Task: estimate the PW91 result for ordered Sc0.25In0.375Al0.375N (space group Cmm2, #35).
Answer: calculated smallest direct gap 1.561 eV

Task: estimate the HSE06@PBE result for Ge3N4 (space group I-43d) (-1.5% biaxial strain in the (110) plane).
Answer: calculated smallest direct gap 3.192 eV

Q: What does B3LYP give for ordered Sr0.5Ca0.5F2 (space group R-3m, #166) (+1.5% (0001) biaxial strain)?
A: The calculated smallest direct gap is 9.478 eV.

Q: What does HSE06@PBE give for In4Ga4SSe7 (space group P3m1)?
A: The calculated smallest direct gap is 1.108 eV.

Task: estimate the RPBE+D3 result for rock-salt rubidium fluoride (space group Fm-3m, #225).
Answer: calculated smallest direct gap 5.502 eV
In the lab, it shows a band gap of 10.3 eV (NaCl structure).

Q: What does GLLB-SC give for GeWO5 (space group I4mm, #107) (pressure: 2 GPa)?
A: The calculated smallest direct gap is 4.009 eV.

Task: estimate the HSE06@PBE result for SiO2 (space group Fd-3m) (-2.4% uniaxial strain along [111]).
Answer: calculated smallest direct gap 7.128 eV
When unstrained SiO2 (P42/mnm) is measured, the optical gap is 8.75 eV (single crystal, 290 K, optical absorption threshold).

Q: What does r2SCANh give for HfCl4 (hafnium tetrachloride) (space group P2/c, #13)?
A: The calculated smallest direct gap is 5.106 eV.

Task: estimate the HSE06@PBE result for a sheet of InGaTe2.
Answer: calculated smallest direct gap 1.856 eV

Q: What does LAK give for GaNbC2 (space group P63mc, #186) (+1.5% (11-20) biaxial strain)?
A: The calculated smallest direct gap is 0.902 eV.

Task: estimate the GW (G0W0@PBE) result for RbNaS (space group P4/nmm, #129).
Answer: calculated smallest direct gap 4.130 eV

Task: estimate the PBE result for HfGe4SiN8 (space group C2/m).
Answer: calculated smallest direct gap 1.050 eV

Q: What does PBEsol give for a two-dimensional (2D) nanosheet of InSbTe3 (-1% uniaxial strain along the shortest lattice vector) (remark: doubtful: the cells may differ in a second way, such as a distortion that only some of them made, so their differences needn't come from the stated change)?
A: The calculated smallest direct gap is 0.989 eV.

Task: estimate the HSE06 result for a two-dimensional (2D) nanosheet of ordered Hf0.5Ti0.5S2 (under an in-plane biaxial strain of +1%).
Answer: calculated smallest direct gap 1.366 eV

Q: What does GW (G0W0@PBE) give for HfSiO4 (hafnium silicate) (space group I-4m2, #119)?
A: The calculated smallest direct gap is 6.203 eV.

Task: estimate the r²SCAN result for Pd2TeSeS2 (space group Pc) (+3.6% uniaxial strain along [001], other dimensions held).
Answer: calculated smallest direct gap 1.153 eV

Q: What does HSE06+D3(BJ) give for Al7As3PSb3 (space group P1, #1) (in the unit cell of Ga7As3PSb3)?
A: The calculated smallest direct gap is 2.317 eV.

Task: estimate the PBE result for ordered Sc0.5Al0.5N (space group P3m1, #156) (in the unit cell of ScGaN2).
Answer: calculated smallest direct gap 3.140 eV

Q: What does PBE0 give for Cu2O (cuprous oxide) (space group Pn-3m, #224) (+0.75% (001) biaxial strain)?
A: The calculated smallest direct gap is 2.828 eV.
In experiments on unstrained Cu2O (Pn-3m), the band gap is 2.1 eV (298 K).

Q: What does HSE06 give for wolframite-type scandium tantalate (ε_[001] = +3%, uniaxial)?
A: The calculated smallest direct gap is 5.585 eV.

Task: estimate the HSE06@PBE result for a two-dimensional (2D) nanosheet of GaTe (gallium telluride) (under an in-plane biaxial strain of +0.75%).
Answer: calculated smallest direct gap 2.163 eV

Task: estimate the LDA result for InGaO3 (space group R-3, #148).
Answer: calculated smallest direct gap 1.505 eV
In experiments on InGaO3 (β-Ga2O3 type, C2/m), the band gap is 3.3 eV (approximate).

Q: What does HSE06 give for TiSiO4 (titanium orthosilicate) (space group P-6m2, #187)?
A: The calculated smallest direct gap is 5.495 eV.

Task: estimate the r2SCANh result for ZnSnSb2 (zinc tin antimonide) (space group I-42d, #122) (pressure: 1 GPa).
Answer: calculated smallest direct gap 0.708 eV
As measured, ZnSnSb2 (chalcopyrite, I-42d) at ambient pressure has a band gap of 0.4 eV.